Calculated properties

Cu2MgSiTe4 (No. 121) | DFT-r2SCAN | aa component of the lattice thermal conductivity tensor at room temperature (BTE with r2SCAN force constants) 6.41 W/m·K | lattice thermal conductivity along the b axis at room temperature (BTE, r2SCAN) 6.41 W/m·K | lattice thermal conductivity along the c axis at room temperature (BTE, r2SCAN) 5.29 W/m·K | κ-weighted median phonon MFP (r2SCAN, BTE, 300 K) 117.9 nm | average lattice thermal conductivity κL at room temperature without isotope scattering (Boltzmann transport equation, r2SCAN) 6.17 W/m·K | 4-phonon to total scattering rate ratio for heat-carrying modes (phonon BTE, r2SCAN, 300 K) 17.2 %
Fe6Co (R-3m), (0001) surface | DFT-r2SCAN | surface energy per unit area 2.8 J m⁻²
TiSn9O20 (No. 12) | DFT-HSE06 | calculated fundamental gap including spin–orbit effects 3.36 eV | calculated density 6.71 g/cm^3 | decomposition energy ΔEd (compound minus competing phases) 13 meV atom⁻¹
La4Te3 (I-43d) | r2SCAN+rVV10 | calculated density 7.06 g/cm^3 | decomposition energy ΔEd (compound minus competing phases) 31 meV atom⁻¹ | E_coh 5.04 eV atom⁻¹ | electronic DOS g(EF) 0.33 per eV per atom
ZnGaON (Pmc21) | Boltzmann equation in r2SCAN | off-diagonal share of the lattice thermal conductivity at room temperature from r2SCAN Boltzmann transport 0.33 % | ratio of largest to smallest principal lattice thermal conductivity at room temperature from the phonon Boltzmann equation at the r²SCAN level 1.33 | κ_lat along the lowest-conductivity axis (T = 300 K, BTE, r²SCAN) 32.46 W/m·K | average frequency-normalised phonon linewidth at room temperature (Boltzmann transport, r2SCAN) 0.94 % | directionally averaged lattice thermal conductivity κL at room temperature from the r2SCAN phonon BTE 38.37 W/m·K | average lattice thermal conductivity at room temperature for a grain size of 20 nm (r2SCAN) 7.69 W/m·K
Mo3As2O12 (No. 14) | DFT-HSE06 | static relative permittivity 7
beta-FeSO4 | r2SCAN+U | G 40 GPa | E-modulus 102 GPa
chalcopyrite CdSnSb2 | Meep, on r2SCAN+rVV10 | contrast of the reticle's dense line/space pattern 92.9 % | reticle-induced offset in best focus between two pitches 15.2 nm
Nb3C2 (No. 166), spin-orbit: if heavy | DFT-r2SCAN | r2SCAN resistivity of a square wire of width 8 nm at room temperature, including any spin-orbit correction 28.8 μΩ cm
PrAg2Sn2 (I4/mmm) | r2SCAN+rVV10 | formation enthalpy -0.4 eV atom⁻¹
Hf2NbSi2 (No. 127) | DFT-r2SCAN | magnetization M 0.0 μB per atom
YVO4 (I41/amd), (100) surface | DFT-r2SCAN | surface energy per unit area 0.6 J m⁻²
apatite-type Sr5V3O12F(10-12) surface | DFT-r2SCAN | surface energy per unit area 0.8 J m⁻²
BaNb2O6 (No. 51) | DFT-r2SCAN | volume 14 Å3/atom [measured: BaNb2O6 (P21/c): volume 13.86 Å³/atom (diffraction)]
CrSb2S4Br (No. 12) | DFT-HSE06 | calculated band gap 1.8 eV
Sc2ZnN (No. 63) | DFT-r2SCAN | r2SCAN resistivity of a square wire of width 8 nm at room temperature, including any spin-orbit correction 24.5 μΩ cm | Drude momentum relaxation time of electrons at room temperature in r2SCAN, with any spin-orbit coupling correction included 14.1 fs | ρph(77 K) from Ziman's formula (r2SCAN, with any SOC correction) 4.17 μΩ cm | plasma frequency ωp (r²SCAN, with any spin-orbit correction) 2.92 eV | temperature coefficient of the phonon-limited resistivity at room temperature (r2SCAN, with any spin-orbit correction) 0.416 % per K | resistivity anisotropy ρ_max/ρ_min 9.93